Computed values

| Compound | Symmetry | System | Functional | Remark | Result | observed |
|---|---|---|---|---|---|---|
| titanium dioxide-B | - | -1.5% biaxial strain in the (001) plane | LDA | - | a-axis lattice constant 11.89 Å; unit-cell edge length b 3.649 Å; lattice parameter c 6.546 Å; mass density 3.898 g/cm^3; mean nearest-neighbour distance 1.828 Å; minimum first-shell distance around Ti 1.758 Å | TiO2 (C2/m): a = 12.197, b = 3.754, c = 6.535 Å (on the paper's own axes); unstrained TiO2 (TiO2(B), monoclinic, C2/m): density = 3.73 g/cm³ |
| HfTe5 | Cmcm | - | PBE+D3(BJ) | - | polycrystalline shear modulus in the Voigt-Reuss-Hill approximation 12.32 GPa; aggregate Young's modulus Y (VRH) 32.07 GPa; Hill-averaged Poisson ratio 0.301 | - |
| GeSSe | - | 2D form | MACE-MPA-0 (machine-learned potential) | - | formation energy per atom -0.13 eV per atom | - |
| ordered Sb<sub>2</sub>S<sub>1.5</sub>Te<sub>1.5</sub> | - | 2D form, +2% biaxial strain in its plane | PBE | - | mean nearest-neighbour distance 2.725 Å; separation of the outermost nuclei along the surface normal 7.312 Å; minimum first-shell distance around Sb 2.507 Å; d<sub>max</sub> from Sb to its first coordination shell 3.267 Å | - |
| CoMn | Pmmn, #59 | - | MEAM (force field) | - | atomic volume 11.5 Å³/atom | - |
| Cr<sub>2</sub>F<sub>5</sub> (chromium(II,III) fluoride) | C2/c, #15 | spins alternating (110) planes | HSE03 | - | theoretical energy gap 2.42 eV | - |
| MnPS<sub>3</sub> (manganese phosphorus trisulfide) | C2/m, #12 | - | HSE03 | - | theoretical minimum vertical band gap 2.551 eV; largest atomic spin magnetic moment 4.451 Bohr magnetons | band gap = 3.0 eV (monoclinic), ordered moment = 4.43 μB (monoclinic layered, antiferromagnetic, for Mn, neutron powder diffraction) |
| ordered In<sub>0.5</sub>Ga<sub>0.5</sub>S<sub>0.25</sub>Se<sub>0.75</sub> | P3m1, #156 | - | PET-OMat-S+D3(BJ) (machine-learned potential) | - | formation energy per atom -0.53 eV per atom | - |
| Sr<sub>2</sub>AlNbO<sub>6</sub> (strontium aluminum niobate) | P4/mmm, #123 | - | mBJ | doubtful | average electron effective mass 0.51 m0 | - |
| ZrPtS<sub>4</sub> | C2/m, #12 | +0.75% biaxial strain in the (100) plane | PBE+D3(BJ) | - | d<sub>max</sub> from S to its first coordination shell 2.570 Å; lattice strain perpendicular to the (100) planes -0.579 % | - |
| Sr<sub>2</sub>RuNbO<sub>6</sub> | C2/m, #12 | -2% uniaxial strain along [010] | SevenNet-0 (machine-learned potential) | - | energy relative to the unstrained structure 2.428 meV atom⁻¹; uniaxial stress σ (positive in tension) -3.053 GPa | - |
| AlP | R-3m | - | RPBE+D3 | - | theoretical energy gap 0.73 eV | AlP (zincblende, F-43m): band gap = 2.45 eV (298 K, indirect) |
| GeBiInS4 | I-4m2 | - | PET-OMat-S (machine-learned potential) | - | formation energy per atom -0.25 eV per atom | - |
| AgNiBiBr | R3m, #160 | at 4.5 GPa | PET-OMAD-S (machine-learned potential) | - | atomic volume 20.6 Å³/atom | - |
| CrN₂Ru₂Ti | P4mm, #99 | - | LDA | - | electronic density of states near the Fermi level (within about 0.2 eV) 1.232 states/eV per atom | - |
| YNbCoAu | Amm2, #38 | - | PBEsol | - | atomic volume 18.2 Å³/atom | - |
| CuNbO3 | R-3c | - | SCAN | - | average electron effective mass 0.58 m0 | - |
| tsumoite (bismuth monotelluride) | - | -1.2% biaxial strain in the (0001) plane | GFN1-xTB (tight binding) | - | atomic volume 30.7 Å³/atom | unstrained BiTe (P-3m1): volume = 33.89 Å³/atom (diffraction) |
| MoRe<sub>3</sub>S<sub>4</sub>Te<sub>4</sub> | R3m, #160 | - | r2SCAN | - | atomic volume 21.9 Å³/atom | - |
| Ge5HfN8 | Pm | - | r2SCAN | - | ε<sub>∞</sub> (isotropic average) 5.241 | - |
| Ba2HfPbO6 | P4/mmm | - | PBE | - | atomic volume 15.6 Å³/atom | - |
| Ti2SiGe | Pmmm | +3% biaxial strain in the (001) plane, other dimensions held | PBE | - | electronic density of states near the Fermi level (within about 0.2 eV) 0.625 states/eV per atom; mean Fermi speed 3.577 10⁵ m/s; energy relative to the unstrained structure 25.89 meV atom⁻¹; average in-plane stress (tensile positive) 8.349 GPa | - |
| ordered Ba<sub>0.5</sub>Ca<sub>0.5</sub>HfO<sub>3</sub> | P4mm, #99 | P4mm order with 67% unlike pairs | MACE-MPA-0 (machine-learned potential) | - | max. Γ phonon freq. (computed cell) 793.6 1/cm; energy relative to the I4mm ordering -3.146 meV atom⁻¹ | - |
| SrAl<sub>2</sub>ZrO<sub>6</sub> | P4/mmm, #123 | - | SCAN | - | average electron effective mass 0.64 m0 | - |
| CrMnSi<sub>2</sub> | P2<sub>1</sub>, #4 | +3% uniaxial strain along [010], other dimensions held | PBE | - | electronic density of states near the Fermi level (within about 0.2 eV) 0.769 states/eV per atom; spin polarization near the Fermi level 3.09 %; largest atomic spin magnetic moment 1.341 Bohr magnetons; uniaxial stress σ (positive in tension) 9.184 GPa | - |
| Mg<sub>2</sub>Si (magnesium silicide) | Fm-3m, #225 | - | PBE | - | polycrystalline shear modulus in the Voigt-Reuss-Hill approximation 45.87 GPa; aggregate Young's modulus Y (VRH) 107.5 GPa; elastic stiffness constant C<sub>11</sub> 116.7 GPa; elastic stiffness constant C<sub>12</sub> 23.66 GPa; elastic stiffness constant C<sub>44</sub> 45.44 GPa | shear modulus = 47.6 GPa (Voigt average from measured stiffnesses), Young's modulus = 117 GPa, C11 = 121 GPa (single crystal, 298 K, adiabatic), C12 = 22 GPa, C44 = 46.4 GPa (single crystal, 298 K, adiabatic) |
| TaVO5 | Pm | - | BLYP | - | theoretical minimum vertical band gap 1.402 eV | - |
| CoPb | Pm-3m, #221 | on the lattice of CoSn | PBEsol | - | elastic stiffness constant C<sub>12</sub> 172.8 GPa; elastic stiffness constant C<sub>44</sub> 27.15 GPa; largest atomic spin magnetic moment 0.602 Bohr magnetons; Hill-averaged Poisson ratio 0.435; longitudinal sound speed in the polycrystalline material 3.884 km/s; polycrystalline transverse sound velocity 1.320 km/s | - |
| Mo<sub>2</sub>CoNiSi<sub>2</sub> | R-3m, #166 | - | PET-OMat-S (machine-learned potential) | - | formation energy per atom 0.09 eV per atom | - |
| theta-tantalum nitride | P-6m2, #187 | -3% biaxial strain in the (0001) plane, other dimensions held | PBEsol | without LO-TO splitting | highest-frequency Γ mode without LO–TO splitting 616 1/cm | - |
| C15 ZrMo2 | Fd-3m | -0.8% biaxial strain in the (001) plane | EAM (force field) | - | energy relative to the unstrained structure 2.613 meV atom⁻¹; average in-plane stress (tensile positive) -2.914 GPa | - |
| NbW<sub>2</sub>MoSe<sub>8</sub> | P3m1, #156 | -3.6% biaxial strain in the (0001) plane, other dimensions held | PBE+D3(BJ) | - | energy relative to the unstrained structure 39.95 meV atom⁻¹; average in-plane stress (tensile positive) -9.258 GPa | - |